Computed values

crystal  space group  case  functional  remark  result  expt.
TiNi2Ge  P63/mmc  on the lattice of ZrNi2Ge  HSE06  -  calculated band-gap energy 0.00 eV  -
Sc2As  P4/nmm  -  PBEsol  -  enthalpy of formation -1.04 eV atom⁻¹  -
RuPd3  Pm-3m  -  PET-OMat-S (machine-learned potential)  -  Hill-averaged shear modulus G_H 75.87 GPa; Hill Young's modulus E_H 199.4 GPa; C11 245.2 GPa; C12 146.1 GPa; C44 100.9 GPa; Hill-averaged Poisson ratio 0.314  -
Rb2AsOF5  I4mm  biaxial ε_∥ = -1%, (110) plane  r2SCAN  -  frequency of the lowest Γ-point optical mode (negative values denote imaginary frequencies) 65.76 cm^-1; mean electronic dielectric constant ε_∞ 2.053; mean long-wavelength refractive index 1.433  -
Mg6ZnAl  Pm-3  -  LDA  -  enthalpy of formation 0.01 eV atom⁻¹  -
Ga5AlN5As  P3m1  -  r2SCAN  -  frequency of the lowest Γ-point optical mode (negative values denote imaginary frequencies) 56.28 cm^-1  -
In5Ga2As3P4  R3m  -  r2SCAN  -  calculated density 4.980 g cm⁻³; average distance from each atom to its closest neighbor 2.506 Å; length of lattice vector a 4.147 Å; c-axis lattice parameter 71.34 Å; average distance from the P site to its 4 nearest neighbors 2.527 Å  -
KSrRhF6  P312  -  r2SCAN  doubtful  conduction-band effective mass 4.50 m₀  -
MoRuHg  I4mm  -  HSE06  -  density of electronic states g(E) within roughly 0.2 eV on either side of the Fermi level 0.579 states/eV per atom; avg. Fermi velocity v_F 4.911 10⁵ m/s; Hill-averaged shear modulus G_H 80.47 GPa; Hill Young's modulus E_H 207.0 GPa; C11 306.1 GPa; C12 77.81 GPa  -
TaVIr2O8  Immm  biaxial ε_∥ = -1%, (001) plane  HSE06  -  density of electronic states g(E) within roughly 0.4 eV on either side of the Fermi level 0.117 states/eV per atom; largest atomic spin magnetic moment 1.037 Bohr magnetons  -
Na2LiSb  P63/mmc  -  mBEEF  doubtful  conduction-band effective mass 0.18 m₀  -
K2MnCl4Br2  I4/mmm  -  MN15-L  -  largest atomic spin magnetic moment 3.773 Bohr magnetons  -
Sc3Ru2Tl  P4/mmm  -  PBEsol  -  density of electronic states g(E) within roughly 0.2 eV on either side of the Fermi level 0.463 states/eV per atom; Hill-averaged shear modulus G_H 49.58 GPa; Hill Young's modulus E_H 129.7 GPa; C11 218.1 GPa; C12 71.72 GPa; C13 86.62 GPa  -
AlNbO4  I-4m2  initial space group I-4m2  r2SCAN  -  frequency of the lowest Γ-point optical mode (negative values denote imaginary frequencies) 175.1 cm^-1; mean electronic dielectric constant ε_∞ 4.539; mean long-wavelength refractive index 2.131; refractive index difference n_e − n_o 0.009  -
MoSSe  P21/m  using the ZrSSe cell parameters  r2SCAN+rVV10  without LO-TO splitting  highest phonon wavenumber at q = 0 (without LO–TO splitting) 386 cm^-1  MoSSe (Janus 2H-type monolayer, P3m1): highest zone-centre phonon = 444 cm⁻¹ (monolayer, 10 K, Raman)
La4PdPtSi6  C2  -  SCAN  doubtful: it includes the strain energy of another functional's geometry  enthalpy of formation -1.01 eV atom⁻¹  -
SeO2  Pmc21  ε_[010] = +2%, uniaxial  HSE06+D3  -  maximum first-shell bond length around oxygen 1.793 Å  -
CdHg3Sn4Se4  P3m1  -  PBEsol  doubtful: differences from other cells or methods may come from unequal k-meshes, smearings or other settings  highest zone-center phonon frequency of the computed cell 153.7 cm^-1  -
In5P4Sb  Cm  -  HSE06  -  average distance from the In site to its 4 nearest neighbors 2.612 Å  -
W2CrSe4Te2  P3m1  -  rVV10  not the ground state; doubtful  atomic volume 23.1 Å^3/atom  -
Sr2GaSi  Amm2  -  HSEsol  -  atomic volume 28.7 Å^3/atom  -
Ga2Al3N3P2  R3m  -  BLYP  -  density of electronic states g(E) within roughly 0.2 eV on either side of the Fermi level 0.064 states/eV per atom  -
NaLiTa2S4  P-3m1  biaxial ε_∥ = -1%, (0001) plane  LDA+SOC  -  strain energy 2.379 meV atom⁻¹; ⟨σ_∥⟩ (tension positive) -2.444 GPa  -
Ge4Sn2SiC  Pm  -  HSE06  -  enthalpy of formation 0.45 eV atom⁻¹  -